{"formula": "Ca1 F9 Na1 Y2", "sg": "I4/mmm", "xc": "r2SCAN0", "mean atomic volume [Å3/atom]": 13.1}
{"formula": "B6 Ca1 Mn2", "sg": "Immm", "xc": "DFT-PBE", "mean atomic volume [Å3/atom]": 9.1}
{"formula": "Al1 Fe1 H6 Li1", "sg": "P6_322", "xc": "DFT (r2SCAN)", "mean atomic volume [Å3/atom]": 7.6}
{"formula": "Co3 I8 Sr1", "sg": "P-3m1", "xc": "r2SCAN+U", "mean atomic volume [Å3/atom]": 36.3}
{"formula": "Ba3 Cu2 F4 S2", "sg": "Cmmm", "xc": "DFT (r2SCAN)", "mean atomic volume [Å3/atom]": 21.8}
{"formula": "Gd1 N2 U1", "sg": "R-3m", "xc": "DFT (r2SCAN)", "mean atomic volume [Å3/atom]": 15.1}
{"formula": "Mn2 Sn2 Sr5 Te3", "sg": "I4/mmm", "xc": "DFT (r2SCAN)", "mean atomic volume [Å3/atom]": 33.2}
{"formula": "Be2 Os1", "sg": "Pnma", "xc": "DFT (r2SCAN)", "mean atomic volume [Å3/atom]": 9.6}
{"formula": "PdS2 (palladium disulfide)", "sg": "C2/m", "xc": "r2SCAN+rVV10", "mean atomic volume [Å3/atom]": 18.4, "experiment": "PdS2 (Pbca): volume 18.99 Å³/atom (diffraction)"}
{"formula": "Fe1 O6 Si1 Sr2", "sg": "Fm-3m", "xc": "PBE+U", "mean atomic volume [Å3/atom]": 11.4}
{"formula": "α-chromium(III) oxyhydroxide", "sg": "R3m", "xc": "r2SCAN+rVV10", "mean atomic volume [Å3/atom]": 8.6, "experiment": "volume 8.56 Å³/atom (300 K, diffraction)"}
{"formula": "Be1 Cr1 F4 Hg1", "sg": "P4/n", "xc": "r2SCAN+U", "mean atomic volume [Å3/atom]": 16.9}